Calculated properties

At the r2SCAN+U level, MgV$_4$O$_9$ (space group P4/n) shows a band gap pressure coefficient of -14.9 meV/GPa, a theoretical hydrostatic deformation potential of the gap (dE_g/dlnV) of 1.11 eV, a theoretical dE_g^dir/d ln V of 1.01 eV, a logarithmic derivative of the magnetic moment with respect to volume of 0.19 and a bulk modulus under hydrostatic loading of 74.9 GPa. According to DFT-r2SCAN, Zr$_2$ZnGa$_2$ (space group Fdd2) has a zirconium 4d occupation number per atom of 3.2, a centre of gravity of the occupied Zr 4d states with respect to the Fermi energy of -1.57 eV, a zinc 3d occupation number per atom of 9.9, a centre of gravity of the occupied Zn 3d states with respect to the Fermi energy of -7.37 eV, a gallium 4s occupation number per atom of 1.2 and a centre of gravity of the occupied Ga 4s states with respect to the Fermi energy of -6.62 eV. According to r2SCAN+U, Ca2Fe(PO4)2·4H2O (space group P-1) has a magnetic moment of 0.16 μ_B/atom. According to r2SCAN+rVV10, Rb$_2$Zn$_2$SnTe$_4$ (space group C2/m) has a ΔE$_{hull}$ of 20 meV/atom, a crystal binding energy relative to isolated atoms of 2.80 eV/atom, a ρ of 5.12 g/cc and a spin-orbit-corrected formation energy per atom of -0.732 eV/atom. According to DFT-r2SCAN, ThHg$_2$ (space group P6$_3$/mmc) has a cell volume per atom of 25.9 Å^3/atom. In the lab, it shows a volume of 24.96 Å³/atom (diffraction). At the DFT-r2SCAN level, BaMgMo$_2$O$_8$ (space group P$\bar{3}$m1) shows a 11 component of the elastic stiffness tensor in Voigt notation of 110 GPa, a 12 component of the elastic stiffness tensor in Voigt notation of 59.1 GPa, a 13 component of the elastic stiffness tensor in Voigt notation of 36.5 GPa, a 33 component of the elastic stiffness tensor in Voigt notation of 80.6 GPa, a 44 component of the elastic stiffness tensor in Voigt notation of 22.7 GPa and a 14 component of the elastic stiffness tensor in Voigt notation of 6.0 GPa. According to DFT-r2SCAN, Sc$_2$TiNi$_2$ (space group Immm) has a density of states at the Fermi level of 0.94 per eV per atom. At the DFT-r2SCAN level, MnPdPtIn (space group I-4m2) shows a bulk resistivity times mean free path along the axis where the product is largest of 22.2 ×10⁻¹⁶ Ω m². At the DFT-r2SCAN level, Sn5AsP4 (space group Immm) shows a total DOS at the Fermi energy calculated with SOC of 0.31 per eV per atom. According to r2SCAN+U+rVV10, CrSbF$_{10}$ (space group P2$_1$/c) has an effective mass of holes at an angle of 20° to [101] of 24 mₑ and a m*$_h$,b of 31 mₑ. At the r2SCAN+rVV10 level, C$_6$H$_{12}$F$_6$O$_8$S$_4$Sr (space group C2/c) shows a band gap pressure coefficient of 24.5 meV/GPa, a theoretical hydrostatic deformation potential of the gap (dE_g/dlnV) of -0.36 eV, a theoretical dE_g^dir/d ln V of -0.36 eV and a bulk modulus under hydrostatic loading of 14.8 GPa. At the DFT-HSE06 level, YBi2O4At (space group P4/mmm) shows a theoretical smallest direct gap of 1.85 eV, a theoretical E$_g$ (with SOC) of 0.63 eV and a theoretical lowest direct energy gap with spin–orbit effects of 0.63 eV.